Calculations on hexagonal intermetallic TaNi3 in P6_3/mmc with EAM (force field) yield a volume of 11.9 A^3/atom. Measurements on TaNi3 (Pmmn) find a volume of 12.34 Å³/atom (diffraction). With HSE06+D3(BJ), we obtain for bromine at the selenium position in a sheet of ordered PdTeSe0.5S0.5 (1/4 substitution) (remark: doubtful) an electron work function of 6.19 eV. With r2SCAN+rVV10, we obtain for Zr2Pt2S3Se5 in Pm a volume of 22.5 A^3/atom. Calculations on the tetragonal CaNiAsN(100) surface in P4/nmm (slab thickness = 3.7 Å) with DFT-LDA (remark: doubtful: it includes the strain energy of another functional's geometry) yield a surface energy σ of 1.28 J/m². With HSE06 hybrid DFT, we obtain for rhombohedral cesium chromium selenide CsCrSe2 in R-3m a theoretical maximum gap around the Fermi energy of 1.753 eV, a theoretical energy separation between the highest filled and lowest empty states of 1.753 eV and a largest local spin magnetic moment μ_spin of 3.252 Bohr magnetons. With HSE06 hybrid DFT, we obtain for the hexagonal intermetallic ZrCu3(10-10) surface in P6_3/mmc (slab thickness = 9.7 Å) a theoretical VBM–CBM gap of 0.00 eV. With optB88-vdW, we obtain for a neutral Pd-on-Cu antisite in HfPd5Cu2 in C2/m (32-atom cell, from the pure elements) (remark: doubtful: it includes the strain energy of another functional's geometry) an E_f of 0.46 eV. Calculations on chlorine at the selenium position (site 5 of 6) in trigonal ordered Ga0.875Al0.125Te0.25Se0.75 in P3m1 (1/18 substitution) with HLE16 (remark: doubtful) yield a cell spin magnetic moment of 0.278 Bohr magnetons and a largest local spin magnetic moment μ_spin of 0.033 Bohr magnetons. Calculations on monoclinic barium calcium tantalum oxide Ba2CaTaO6 in C2/m with TM yield an average DOS within approximately ±0.4 eV of the Fermi level of 0.867 states/eV per atom. Calculations on the tetragonal holmium copper silicide HoCu2Si2(100) surface in I4/mmm (slab thickness = 7.8 Å) with DFT (PBEsol) yield a magnetic moment of 0.73 μ_B/atom. Calculations on a neutral Pt vacancy (site 4 of 5) in TiFePt14 in P4/mmm (32-atom cell, from the pure elements) with r2SCAN meta-GGA yield an E_f of 1.18 eV. With HSE06 hybrid DFT, we obtain for a neutral In-on-Ga antisite (site 2 of 3) in InGa5P6 in P2 (24-atom cell) a theoretical maximum gap around the Fermi energy of 2.244 eV and a theoretical energy separation between the highest filled and lowest empty states of 2.244 eV. Calculations on the tetragonal LaRuNAs(100) surface in P4/nmm (slab thickness = 8.1 Å) with r2SCAN+SOC yield an electron work function of 3.17 eV. Calculations on yttrium at the barium position in rhombohedral double perovskite Ba2BiSbO6 (1/8 substitution) with MS2 yield a theoretical maximum gap around the Fermi energy of 1.859 eV and a theoretical energy separation between the highest filled and lowest empty states of 0.000 eV. Calculations on monoclinic ordered AgAlS0.5Te1.5 in C2 with HSE06 hybrid DFT yield a theoretical maximum gap around the Fermi energy of 2.146 eV and a theoretical energy separation between the highest filled and lowest empty states of 2.146 eV. Calculations on the tetragonal hafnium aluminum phosphide Hf4AlP(100) surface in I422 (slab thickness = 9.8 Å) with DFT (PBEsol) yield an electron work function of 3.30 eV.